DFT results

crystal & space group & system & experimental value & method & remark & result \\
\hline
tetragonal strontium bismuth tantalum oxide & - & -3% biaxial strain in the (001) plane & unstrained SrBi2Ta2O9 (I4/mmm): volume = 13.85 Å³/atom (diffraction) & PET-OMAD-S (machine-learned potential) & - & volume per atom 12.9 A^3/atom \\
TaSe2 (tantalum(IV) selenide) & - & 2D sheet & - & r²SCAN & without LO-TO splitting & maximum zone-center phonon frequency (no LO-TO splitting) 260 1/cm \\
BiTaNa2O6 & P4/mmm, tetragonal & - & - & revPBE & doubtful: it includes the strain energy of another functional's geometry & formation energy per atom -1.65 eV per atom \\
ordered Ge0.25Si0.75 & R3m, rhombohedral & - & - & HSE & - & calculated E_gap 1.14 eV \\
SnHfS4 & P-3m1, trigonal & - & - & PBE+D3(BJ) & - & electron band mass 0.45 mₑ \\
ordered In0.5Ga0.5N & P3m1, trigonal & - & - & GGA-PBEsol & - & volume per atom 13.4 A^3/atom \\
CaSO4 & F-43m & -0.5% uniaxial strain along [001] & unstrained CaSO4 (Cmcm): volume = 12.71 Å³/atom (diffraction) & MACE-MPA-0+D3(BJ) (machine-learned potential) & - & volume per atom 25.4 A^3/atom \\
α-manganous sulfate & - & +2.4% uniaxial strain along [010] & - & GGA-PBE & - & distance from S to its farthest first-shell neighbor 1.514 Å; avg. transverse strain εT -0.560 % \\
Zn5NiO6 & P3m1, trigonal & +1% biaxial strain in the (0001) plane & - & rigid-ion Morse (force field) & - & volume per atom 11.7 A^3/atom \\
trigonal GST147 & - & - & GeSb4Te7 (amorphous): optical gap = 0.5 eV (film, optical transmission) & HSE06@PBE & doubtful: the step to a band edge, which was taken from another method's bands, may not hold here & calculated E_gap 0.24 eV \\
TiHfPbSrO6 & Pmm2, orthorhombic & -3.6% uniaxial strain along [100] & - & GGA-PBE & - & electron band mass 0.85 mₑ \\
PbO (plumbous oxide) & - & 2D sheet, +3% uniaxial strain in its plane, at right angles to a shortest lattice vector, other dimensions held & - & PET-OMat-S (machine-learned potential) & - & ΔE vs. the undeformed cell 3.529 meV atom⁻¹; uniaxial stress (tension positive) 0.860 N/m \\
ZrS2 & - & sheet, +1.5% uniaxial strain along a shortest lattice vector & - & GFN1-xTB (tight binding) & - & minimum optical phonon frequency ω_min at the Γ point (imaginary modes negative) 154.9 1/cm \\
BSb & - & sheet & - & GGA-PBE & - & calculated smallest direct gap 0.301 eV \\
Hf2SiC & P4/mmm, tetragonal & - & - & PET-OMAD-S (machine-learned potential) & - & formation energy per atom -0.41 eV per atom \\
GeSi3O8 & P321 & - & - & GGA-PBEsol & - & energy relative to the P3 ordering 0.058 meV atom⁻¹ \\
CuCdO2 & R3m, rhombohedral & - & - & r²SCAN & - & density of states within about 0.2 eV of the Fermi energy 0.610 states/eV per atom; Fermi velocity averaged over the Fermi surface 1.824 10⁵ m/s; spin polarization ratio near the Fermi energy -91.94 %; largest on-site spin moment 0.603 Bohr magnetons \\
Ru2Ba3O7 & I4/mmm, tetragonal & - & - & MACE-MPA-0 (machine-learned potential) & - & volume per atom 14.9 A^3/atom \\
ordered W0.5Mo0.5Ge0.5Si1.5 & Pm, monoclinic & +1% biaxial strain in the (001) plane & - & GGA-PBEsol & - & unit-cell parameter a 6.518 Å; unit-cell edge length b 3.256 Å; unit-cell parameter c 7.882 Å; density 8.669 g cm⁻³; average nearest-neighbour interatomic distance 2.587 Å; minimum first-shell coordination distance d_min of W 2.583 Å \\
SnSi6C7 & R3m & +1% biaxial strain in the (0001) plane & - & PET-OMat-S (machine-learned potential) & - & volume per atom 11.5 A^3/atom \\
RbTe2Se6 & R-3m, rhombohedral & at 1 GPa & - & rev-vdW-DF2 & - & volume per atom 34.1 A^3/atom \\
Ag3Sb & Pmmn, orthorhombic & - & volume = 19.03 Å³/atom (diffraction) & PET-MAD-S 1.6 (machine-learned potential) & - & volume per atom 19.3 A^3/atom \\
TaMoC2 & R-3m & at 6 GPa & - & WC & - & density of states within about 0.2 eV of the Fermi energy 0.437 states/eV per atom; Fermi velocity averaged over the Fermi surface 5.789 10⁵ m/s \\
cubic lanthanum oxide fluoride & F-43m, cubic & - & - & HSE06@PBE & - & calculated smallest direct gap 7.131 eV \\
TiWO5 & C2 & - & - & PET-OMat-S+D3(BJ) (machine-learned potential) & - & volume per atom 11.4 A^3/atom \\
ZrLi8O6 & R-3, rhombohedral & at 9 GPa & - & HSE06@PBE & - & calculated E_gap 7.13 eV \\
HgSnSeTe & R3m, rhombohedral & - & - & r2SCAN+rVV10+SOC & doubtful: it includes the strain energy of another functional's geometry & formation energy per atom -0.21 eV per atom \\
rhombohedral germanium(II) telluride & - & - & - & r²SCAN & - & minimum optical phonon frequency ω_min at the Γ point (imaginary modes negative) 106.0 1/cm \\
ordered AlTe0.5Se0.5 & - & 2D sheet, +1% biaxial strain in its plane & - & LDA & - & calculated smallest direct gap 1.787 eV \\
ordered KBeAs0.5Sb0.5 & P-6m2, hexagonal & - & - & LDA & - & hole conductivity effective mass (directional harmonic mean) 0.333 mₑ \\
L12 GaFe3 & Pm-3m, cubic & +3% uniaxial strain along [001], other dimensions held & - & WC & - & total magnetic moment per atom 1.73 μ_B/atom \\
AgAu & Pm, monoclinic & - & - & EAM (force field) & - & volume per atom 16.8 A^3/atom \\